At the Boltzmann equation in PET-MAD, on a structure that the potential relaxed and DFT didn't level, Cs2KGaF6 (Fm-3m) (temperature: 300) shows a mean lattice thermal conductivity κ$_{L}$ at 300 K (BTE, machine learning potential) of 1.40 W/m-K, a lattice thermal conductivity along the most conductive direction at 300 K from the Boltzmann transport equation with a machine-learned potential of 1.40 W/m-K, a lattice thermal conductivity along the least conductive direction at 300 K (BTE, machine-learned potential) of 1.40 W/m-K, a κ$_{L}$ anisotropy (max/min) at 300 K from the phonon BTE with an ML potential of 1.00, a directionally averaged lattice thermal conductivity κ$_{L}$ of the isotopically pure crystal at 300 K from the phonon BTE with an ML potential of 1.41 W/m-K and an avg. phonon linewidth/frequency (300 K, BTE, ML potential) of 5.84 %. According to Boltzmann equation in PET-OMat, on a structure that the potential relaxed and DFT didn't, Mg4VO5 (R-3m) (temperature: 300) has a mean lattice thermal conductivity κ$_{L}$ at 300 K (BTE, machine learning potential) of 19.68 W/m-K, a directionally averaged lattice thermal conductivity κ$_{L}$ of the isotopically pure crystal at 300 K from the phonon BTE with an ML potential of 21.08 W/m-K, an avg. phonon linewidth/frequency (300 K, BTE, ML potential) of 0.89 %, a four-phonon scattering rate normalized to the total rate for heat-carrying phonons at 300 K (BTE with MLP force constants) of 10.3 % and a mean free path above which phonons carry half of the heat at 300 K (Boltzmann transport, machine-learned potential) of 18.1 nm. According to Boltzmann equation in PET-MAD, on a structure that the potential relaxed and DFT didn't, Zn$_{2}$Te$_{3}$O$_{8}$ (#15) (temperature: 300) has a mean lattice thermal conductivity κ$_{L}$ at 300 K (BTE, machine learning potential) of 1.90 W/m-K, a directionally averaged lattice thermal conductivity κ$_{L}$ of the isotopically pure crystal at 300 K from the phonon BTE with an ML potential of 1.91 W/m-K, an avg. phonon linewidth/frequency (300 K, BTE, ML potential) of 3.52 %, a ratio of coherences' conductivity κ$_{C}$ to total lattice thermal conductivity at 300 K (Boltzmann equation, machine-learned force field) of 21.53 %, a four-phonon scattering rate normalized to the total rate for heat-carrying phonons at 300 K (BTE with MLP force constants) of 11.6 % and a mean free path above which phonons carry half of the heat at 300 K (Boltzmann transport, machine-learned potential) of 13.9 nm. According to Boltzmann equation in PET-MAD, on a structure that the potential relaxed and DFT didn't, NaCuO2 (Cmcm) (temperature: 300) has a mean lattice thermal conductivity κ$_{L}$ at 300 K (BTE, machine learning potential) of 13.02 W/m-K, a lattice thermal conductivity along the most conductive direction at 300 K from the Boltzmann transport equation with a machine-learned potential of 30.06 W/m-K, a lattice thermal conductivity along the least conductive direction at 300 K (BTE, machine-learned potential) of 3.59 W/m-K, a κ$_{L}$ anisotropy (max/min) at 300 K from the phonon BTE with an ML potential of 8.37, a directionally averaged lattice thermal conductivity κ$_{L}$ of the isotopically pure crystal at 300 K from the phonon BTE with an ML potential of 13.11 W/m-K and an avg. phonon linewidth/frequency (300 K, BTE, ML potential) of 2.50 %. At the Boltzmann equation in PET-OMat, on a structure that the potential relaxed and DFT didn't level, HoCo3O6 (Cmcm) (temperature: 300) shows a mean lattice thermal conductivity κ$_{L}$ at 300 K (BTE, machine learning potential) of 23.05 W/m-K, a lattice thermal conductivity along the most conductive direction at 300 K from the Boltzmann transport equation with a machine-learned potential of 31.65 W/m-K, a lattice thermal conductivity along the least conductive direction at 300 K (BTE, machine-learned potential) of 11.27 W/m-K, a κ$_{L}$ anisotropy (max/min) at 300 K from the phonon BTE with an ML potential of 2.81, a directionally averaged lattice thermal conductivity κ$_{L}$ of the isotopically pure crystal at 300 K from the phonon BTE with an ML potential of 23.06 W/m-K and an avg. phonon linewidth/frequency (300 K, BTE, ML potential) of 0.72 %. According to Boltzmann equation in PET-MAD, on a structure that the potential relaxed and DFT didn't, BaPbHf$_{2}$B$_{4}$O$_{12}$ (#148) (temperature: 300) has a mean lattice thermal conductivity κ$_{L}$ at 300 K (BTE, machine learning potential) of 1.65 W/m-K, a lattice thermal conductivity along the most conductive direction at 300 K from the Boltzmann transport equation with a machine-learned potential of 1.87 W/m-K, a lattice thermal conductivity along the least conductive direction at 300 K (BTE, machine-learned potential) of 1.19 W/m-K, a κ$_{L}$ anisotropy (max/min) at 300 K from the phonon BTE with an ML potential of 1.57, a directionally averaged lattice thermal conductivity κ$_{L}$ of the isotopically pure crystal at 300 K from the phonon BTE with an ML potential of 1.66 W/m-K and an avg. phonon linewidth/frequency (300 K, BTE, ML potential) of 4.46 %. According to Boltzmann equation in PET-MAD, on a structure that the potential relaxed and DFT didn't, ZnGeSi2C2N2 (P-4m2) (temperature: 300) has a mean lattice thermal conductivity κ$_{L}$ at 300 K (BTE, machine learning potential) of 83.03 W/m-K, a lattice thermal conductivity along the most conductive direction at 300 K from the Boltzmann transport equation with a machine-learned potential of 101.39 W/m-K, a lattice thermal conductivity along the least conductive direction at 300 K (BTE, machine-learned potential) of 46.32 W/m-K, a κ$_{L}$ anisotropy (max/min) at 300 K from the phonon BTE with an ML potential of 2.19, a directionally averaged lattice thermal conductivity κ$_{L}$ of the isotopically pure crystal at 300 K from the phonon BTE with an ML potential of 100.20 W/m-K and an avg. phonon linewidth/frequency (300 K, BTE, ML potential) of 0.34 %. At the Boltzmann equation in PET-MAD, on a structure that the potential relaxed and DFT didn't level, AgBiS$_{2}$ (#15) (temperature: 300) shows a mean lattice thermal conductivity κ$_{L}$ at 300 K (BTE, machine learning potential) of 0.59 W/m-K, a lattice thermal conductivity along the most conductive direction at 300 K from the Boltzmann transport equation with a machine-learned potential of 0.68 W/m-K, a lattice thermal conductivity along the least conductive direction at 300 K (BTE, machine-learned potential) of 0.49 W/m-K, a κ$_{L}$ anisotropy (max/min) at 300 K from the phonon BTE with an ML potential of 1.38, a directionally averaged lattice thermal conductivity κ$_{L}$ of the isotopically pure crystal at 300 K from the phonon BTE with an ML potential of 0.59 W/m-K and an avg. phonon linewidth/frequency (300 K, BTE, ML potential) of 7.92 %. When AgBiS2 (alloy, Fm-3m) is measured, the thermal conductivity is 0.68 W/(m K) (298 K, less the electrons' part). According to Boltzmann equation in PET-OMat, on a structure that the potential relaxed and DFT didn't, CuWO$_{4}$ (#2) (temperature: 300) has a mean lattice thermal conductivity κ$_{L}$ at 300 K (BTE, machine learning potential) of 6.63 W/m-K, a lattice thermal conductivity along the most conductive direction at 300 K from the Boltzmann transport equation with a machine-learned potential of 10.04 W/m-K, a lattice thermal conductivity along the least conductive direction at 300 K (BTE, machine-learned potential) of 2.76 W/m-K, a κ$_{L}$ anisotropy (max/min) at 300 K from the phonon BTE with an ML potential of 3.64, a directionally averaged lattice thermal conductivity κ$_{L}$ of the isotopically pure crystal at 300 K from the phonon BTE with an ML potential of 6.68 W/m-K and an avg. phonon linewidth/frequency (300 K, BTE, ML potential) of 1.61 %. At the Boltzmann equation in PET-MAD, on a structure that the potential relaxed and DFT didn't level, CuHg2AlTe4 (I-42m) (temperature: 300) shows a mean lattice thermal conductivity κ$_{L}$ at 300 K (BTE, machine learning potential) of 1.69 W/m-K, a lattice thermal conductivity along the most conductive direction at 300 K from the Boltzmann transport equation with a machine-learned potential of 1.91 W/m-K, a lattice thermal conductivity along the least conductive direction at 300 K (BTE, machine-learned potential) of 1.25 W/m-K, a κ$_{L}$ anisotropy (max/min) at 300 K from the phonon BTE with an ML potential of 1.53, a directionally averaged lattice thermal conductivity κ$_{L}$ of the isotopically pure crystal at 300 K from the phonon BTE with an ML potential of 1.70 W/m-K and an avg. phonon linewidth/frequency (300 K, BTE, ML potential) of 3.64 %. At the Boltzmann equation in PET-MAD, on a structure that the potential relaxed and DFT didn't level, AlGe2P (R3m) (temperature: 300) shows a mean lattice thermal conductivity κ$_{L}$ at 300 K (BTE, machine learning potential) of 43.26 W/m-K, a lattice thermal conductivity along the most conductive direction at 300 K from the Boltzmann transport equation with a machine-learned potential of 47.65 W/m-K, a lattice thermal conductivity along the least conductive direction at 300 K (BTE, machine-learned potential) of 34.49 W/m-K, a κ$_{L}$ anisotropy (max/min) at 300 K from the phonon BTE with an ML potential of 1.38, a directionally averaged lattice thermal conductivity κ$_{L}$ of the isotopically pure crystal at 300 K from the phonon BTE with an ML potential of 47.39 W/m-K and an avg. phonon linewidth/frequency (300 K, BTE, ML potential) of 0.40 %. According to Boltzmann equation in PET-MAD, on a structure that the potential relaxed and DFT didn't, La5Bi2Th3SbO8Te (P4mm) (temperature: 300) has a mean lattice thermal conductivity κ$_{L}$ at 300 K (BTE, machine learning potential) of 6.93 W/m-K, a lattice thermal conductivity along the most conductive direction at 300 K from the Boltzmann transport equation with a machine-learned potential of 9.51 W/m-K, a lattice thermal conductivity along the least conductive direction at 300 K (BTE, machine-learned potential) of 1.78 W/m-K, a κ$_{L}$ anisotropy (max/min) at 300 K from the phonon BTE with an ML potential of 5.33, a directionally averaged lattice thermal conductivity κ$_{L}$ of the isotopically pure crystal at 300 K from the phonon BTE with an ML potential of 7.01 W/m-K and an avg. phonon linewidth/frequency (300 K, BTE, ML potential) of 1.15 %.